Calculated properties

We ran DFT-PBEsol on Al₂Ru₃Ti (#164) and found that its theoretical density is 8.305 g/cm³, its mean nearest-neighbor separation is 2.576 angstrom, its unit-cell edge length a is 4.258 angstrom, its cell length c is 5.158 angstrom and its average distance from the Ti site to its 8 nearest neighbors is 2.608 angstrom. Experiment gives Al2Cu (C16, I4/mcm) a density of 4.357 g/cm³. We ran DFT-PBEsol on fluorite-type Al₂Cu and found that its theoretical density is 4.155 g/cm³, its mean nearest-neighbor separation is 2.480 angstrom, its unit-cell edge length a is 5.727 angstrom and its average distance from the Cu site to its 8 nearest neighbors is 2.480 angstrom. We ran DFT-PBEsol on InNaO₂ (#166) and found that its theoretical density is 4.642 g/cm³, its mean nearest-neighbor separation is 2.137 angstrom, its unit-cell edge length a is 3.303 angstrom, its cell length c is 19.29 angstrom and its average distance from the Na site to its 2 nearest neighbors is 2.115 angstrom. Experiment gives CoTe (P63/mmc) a density of 8.77 g/cm³ (B8) and a = 3.886, c = 5.36 Å (NiAs type). When CoTe (#194) is calculated with DFT-PBEsol, the theoretical density is 9.265 g/cm³, the mean nearest-neighbor separation is 2.577 angstrom, the unit-cell edge length a is 3.853 angstrom, the cell length c is 5.202 angstrom and the average distance from the Co site to its 8 nearest neighbors is 2.583 angstrom. We ran DFT-PBEsol on B4P3N (Cm) and found that its theoretical density is 3.084 g/cm³, its mean nearest-neighbor separation is 1.780 angstrom, its unit-cell edge length a is 11.38 angstrom, its length of lattice vector b is 3.042 angstrom, its cell length c is 5.269 angstrom and its ∠(a, c) of the conventional cell is 117.5 °. Measurements on AgCl (face centered cubic, Fm-3m) find a density of 5.56 g/cm³. We ran DFT-PBEsol on AgCl (#186) and found that its theoretical density is 4.678 g/cm³, its mean nearest-neighbor separation is 2.542 angstrom, its unit-cell edge length a is 4.196 angstrom, its cell length c is 6.672 angstrom and its average distance from the Cl site to its 4 nearest neighbors is 2.548 angstrom. We ran DFT-PBEsol on GaRh₃Y (#221) and found that its theoretical density is 8.464 g/cm³, its mean nearest-neighbor separation is 2.441 angstrom, its unit-cell edge length a is 4.509 angstrom and its average distance from the Ga site to its 6 nearest neighbors is 2.255 angstrom. When AsGa₂N (#115) is calculated with DFT-PBEsol, the theoretical density is 5.779 g/cm³, the mean nearest-neighbor separation is 2.134 angstrom, the unit-cell edge length a is 3.594 angstrom, the cell length c is 5.081 angstrom and the average distance from the Ga site to its 2 nearest neighbors is 2.056 angstrom. Experimentally, Cs2NaYF6 (Fm-3m) has a = 9.057 Å (powder X-ray diffraction). When elpasolite Cs2NaYF6 (Fm-3m) is calculated with DFT-PBEsol, the theoretical density is 4.485 g/cm³, the mean nearest-neighbor separation is 2.385 angstrom, the unit-cell edge length a is 8.996 angstrom and the average distance from the Y site to its 6 nearest neighbors is 2.165 angstrom. In the lab, unstrained ZnSe (cubic, F-43m) shows a density of 5.26 g/cm³. When zinc-blende ZnSe (F-43m) (-1% biaxial strain in the (001) plane) is calculated with DFT-PBEsol, the theoretical density is 5.417 g/cm³, the mean nearest-neighbor separation is 2.431 angstrom, the d_min(Zn–first shell) is 2.431 angstrom, the longest center-to-vertex distance in the Zn coordination polyhedron is 2.431 angstrom and the lattice strain Δd/d0 of the (001) planes is 1.186 %. When MgPbSe₂ (#123) is calculated with DFT-PBEsol, the theoretical density is 6.465 g/cm³, the mean nearest-neighbor separation is 2.922 angstrom, the Pb–neighbour distance averaged over the 6 closest atoms is 2.924 angstrom and the Mg–neighbour distance averaged over the 6 closest atoms is 2.924 angstrom. When Hf₃N₄Zr (#221) is calculated with DFT-PBEsol, the theoretical density is 12.35 g/cm³, the mean nearest-neighbor separation is 2.255 angstrom, the unit-cell edge length a is 4.511 angstrom, the Zr–neighbour distance averaged over the 6 closest atoms is 2.255 angstrom and the Hf–neighbour distance averaged over the 6 closest atoms is 2.255 angstrom.